First-principles data

When L12 Fe3Ge (under uniaxial strain of +2% in the [001] direction, other dimensions fixed) is calculated with r2SCAN, the N(E) within ~0.2 eV of EF is 0.394 states/eV per atom, the mean Fermi speed is 5.402 10⁵ m/s, the spin polarisation in the vicinity of the Fermi level is 5.28 % and the largest local spin magnetic moment μ_spin is 2.742 Bohr magnetons. In the lab, unstrained Fe3Ge (Pm-3m) shows an ordered moment of 2.2 μB (for Fe, by magnetisation measurements).

We ran r2SCAN on ScRu2BP (Cmcm, No. 63) (in the unit cell of YRu2BP) and found that its N(E) within ~0.2 eV of EF is 0.505 states/eV per atom, its polycrystalline shear modulus in the Voigt-Reuss-Hill approximation is 54.93 GPa, its Hill-averaged Young's modulus is 147.4 GPa, its isotropic Poisson ratio (VRH) is 0.342, its longitudinal sound speed in the polycrystalline material is 5.979 km/s and its vt (polycrystal) is 2.929 km/s.

We ran r2SCAN on A15 Cr3Ir (+3% isotropic strain within the (001) plane) and found that its N(E) within ~0.2 eV of EF is 1.514 states/eV per atom, its total energy per atom referenced to zero strain is 32.65 meV per atom and its average in-plane normal stress (+ tensile, − compressive) is 13.60 GPa.

We ran optB88-vdW on Ga2Al2N3P (Cm, No. 8) (+2% [001] uniaxial strain) and found that its N(E) within ~0.2 eV of EF is 0.040 states/eV per atom.

When V4InAlC2 (P-6m2, No. 187) is calculated with MS2, the N(E) within ~0.2 eV of EF is 0.594 states/eV per atom.

When Pd3In (Pm-3m, No. 221) (under uniaxial strain of +1.6% in the [111] direction, other dimensions fixed) is calculated with PBEsol, the N(E) within ~0.2 eV of EF is 0.836 states/eV per atom, the mean Fermi speed is 3.472 10⁵ m/s, the total energy per atom referenced to zero strain is 2.940 meV per atom and the σ_uniaxial (tensile > 0) is 4.081 GPa.

When CoNiAl2 (Fm-3m, No. 225) is calculated with AM05, the N(E) within ~0.2 eV of EF is 0.766 states/eV per atom and the largest local spin magnetic moment μ_spin is 0.000 Bohr magnetons.

When Sn5Si3 (P-4m2) is calculated with WC, the N(E) within ~0.2 eV of EF is 0.139 states/eV per atom, the polycrystalline shear modulus in the Voigt-Reuss-Hill approximation is 25.13 GPa, the Hill-averaged Young's modulus is 65.22 GPa, the second-order elastic constant C11 is 83.79 GPa, the second-order elastic constant C12 is 40.06 GPa and the second-order elastic constant C13 is 40.10 GPa.

We ran WC on SrCuTe2 (Cmcm, No. 63) and found that its N(E) within ~0.2 eV of EF is 0.154 states/eV per atom.

When TiAl3-type TaPd3 is calculated with WC, the N(E) within ~0.2 eV of EF is 0.365 states/eV per atom and the mean Fermi speed is 5.227 10⁵ m/s.

When SrAg2Hg6 (Immm) is calculated with SOGGA, the N(E) within ~0.2 eV of EF is 0.345 states/eV per atom.

When Y3PdNiCuSi3 (P-6, No. 174) (+2.4% isotropic strain within the (0001) plane) is calculated with HSE06, the N(E) within ~0.2 eV of EF is 0.224 states/eV per atom, the total energy per atom referenced to zero strain is 10.23 meV per atom and the average in-plane normal stress (+ tensile, − compressive) is 3.806 GPa.

When Ca2HfZrSb4 (P2/m, No. 10) is calculated with HSE06, the N(E) within ~0.2 eV of EF is 0.139 states/eV per atom.

We ran HSE06 on P2O2Se (I4/mmm) and found that its N(E) within ~0.2 eV of EF is 0.057 states/eV per atom.

We ran PBEsol on TiPtSi2 (Pmmm) (-3% uniaxial strain along [010], other dimensions held) and found that its N(E) within ~0.2 eV of EF is 0.532 states/eV per atom, its mean Fermi speed is 4.624 10⁵ m/s, its total energy per atom referenced to zero strain is 10.07 meV per atom and its σ_uniaxial (tensile > 0) is -7.619 GPa.

When ScPd6In2 (P-62m) is calculated with LDA, the N(E) within ~0.2 eV of EF is 0.412 states/eV per atom.

We ran PBEsol on Co3CuAl2 (P3m1, No. 156) (external pressure of 3 GPa) and found that its N(E) within ~0.2 eV of EF is 0.959 states/eV per atom, its spin polarisation in the vicinity of the Fermi level is -48.32 % and its largest local spin magnetic moment μ_spin is 1.336 Bohr magnetons.

We ran PBEsol on GdCoPb5 (P4/mmm, No. 123) and found that its N(E) within ~0.2 eV of EF is 0.685 states/eV per atom, its spin polarisation in the vicinity of the Fermi level is -25.32 % and its largest local spin magnetic moment μ_spin is 6.925 Bohr magnetons.

We ran OFR2 on Ti3CoPt2Si3 (P3m1) (+2% biaxial strain in the (0001) plane, other dimensions held) and found that its N(E) within ~0.2 eV of EF is 0.581 states/eV per atom.

When Ba2WCuO6 (I4/mmm, No. 139) (+2% isotropic strain within the (001) plane) is calculated with PBEsol, the N(E) within ~0.2 eV of EF is 0.209 states/eV per atom, the spin polarisation in the vicinity of the Fermi level is -82.88 %, the largest local spin magnetic moment μ_spin is 0.615 Bohr magnetons, the total energy per atom referenced to zero strain is 1.317 meV per atom and the average in-plane normal stress (+ tensile, − compressive) is 0.117 GPa.

We ran LDA on PtMo2Se2Te4 (P-6m2, No. 187) (+1% isotropic strain within the (0001) plane) and found that its N(E) within ~0.2 eV of EF is 0.381 states/eV per atom.

When PdPt2NiGe2 (P3m1) (+1.5% uniaxial strain along [1-100]) is calculated with PBEsol, the N(E) within ~0.2 eV of EF is 0.409 states/eV per atom, the total energy per atom referenced to zero strain is 1.390 meV per atom and the σ_uniaxial (tensile > 0) is 1.990 GPa.

We ran PBEsol on Au4Sn3Sb (I4/mmm, No. 139) and found that its N(E) within ~0.2 eV of EF is 0.436 states/eV per atom.

We ran r2SCAN on RuCo2Ir2ZnGa2 (P4mm) and found that its N(E) within ~0.2 eV of EF is 0.368 states/eV per atom, its spin polarisation in the vicinity of the Fermi level is 21.46 % and its largest local spin magnetic moment μ_spin is 1.660 Bohr magnetons.